How well do first-principles methods describe RbNi2Se2 (I4/mmm)?

### Band gap
| source | value | notes |
|---|---|---|
| DFT (r2SCAN) | 0.00 eV | calculated |
| DFT (PBE) | 0.00 eV | calculated |
| hybrid DFT (HSE06) | 0.00 eV | calculated |
| r2SCAN+rVV10 | 0.00 eV | calculated |
| lab | 0 eV | metallic, no gap |